We ran HSE on Mg2VO3 (space group Immm) and found that its mean atomic volume is 9.5 Å³/atom.

We ran r²SCAN on KBa₄Hf₅N₁₀ (space group P4/n, no. 85) and found that its mean atomic volume is 17.9 Å³/atom.

We ran r2SCAN+D4 on GaSi7Te2 (space group Cmc21) and found that its mean atomic volume is 24.3 Å³/atom.

When Cu₅PdSe₄ (space group P4̄, no. 81) is calculated with r²SCAN, the mean atomic volume is 17.6 Å³/atom.

When Ni₄(Se₂O₇)(SeO₄)₃ (space group Amm2, no. 38) is calculated with r2SCAN+U+rVV10, the mean atomic volume is 12.2 Å³/atom.

When LaTe₃ (space group Cmcm, no. 63) is calculated with r2SCAN+rVV10, the mean atomic volume is 32.3 Å³/atom.

When Zn₁₂As₇Te₂ (space group C2/m, no. 12) is calculated with GGA-PBEsol, the mean atomic volume is 21.4 Å³/atom.

In experiments on B2O3 (P3121), the volume is 9.05 Å³/atom (diffraction). When beta-B₂O₃ is calculated with PBE0, the mean atomic volume is 7.4 Å³/atom.